DFT results

We ran r2SCAN+rVV10 on BaGe3 in P63/mmc, No. 194 and found that its mean atomic volume is 25.5 A^3/atom.
As measured, BiOI (P4/nmm) has a volume of 24.16 Å³/atom (diffraction). We ran r2SCAN+D4 on bismuth oxyiodide (BiOI) in C2/m, No. 12 and found that its mean atomic volume is 27.3 A^3/atom.
When Cs2H(SH) in Amm2 is calculated with r2SCAN, the mean atomic volume is 28.8 A^3/atom.
When Ba3AsN in P63/mmc is calculated with r2SCAN+rVV10, the mean atomic volume is 29.8 A^3/atom.
We ran r2SCAN+rVV10 on CsZn2Cl5 in P31m, No. 157 and found that its mean atomic volume is 27.1 A^3/atom.
When cesium tellurite (Cs2TeO3) in P-3, No. 147 is calculated with r2SCAN, the mean atomic volume is 26.6 A^3/atom.
We ran r2SCAN on Fe2CuGe in F-43m and found that its mean atomic volume is 12.3 A^3/atom.
We ran r2SCAN on KIrS2 in R-3m, No. 166 and found that its mean atomic volume is 20.0 A^3/atom.
We ran r2SCAN on BaMg2Ga2N4 in P4/m, No. 83 and found that its mean atomic volume is 13.4 A^3/atom.
We ran r2SCAN on Li2BC in R3m, No. 160 and found that its mean atomic volume is 10.0 A^3/atom.
When AcRu4P12 in Im-3, No. 204 is calculated with r2SCAN, the mean atomic volume is 15.7 A^3/atom.
When Y2Be3Si9O24 in P6/m, No. 175 is calculated with r2SCAN, the mean atomic volume is 13.2 A^3/atom.
When Cs2BeTiO4 in Imm2, No. 44 is calculated with r2SCAN, the mean atomic volume is 20.1 A^3/atom.
We ran r2SCAN+rVV10 on Na3AuTe2 in Ibam, No. 72 and found that its mean atomic volume is 30.7 A^3/atom.
We ran r2SCAN on Tm4Pt17Al3 in Cm, No. 8 and found that its mean atomic volume is 16.1 A^3/atom.
When Sr19V12O49 in P3, No. 143 (no spin) is calculated with r2SCAN, the mean atomic volume is 16.5 A^3/atom.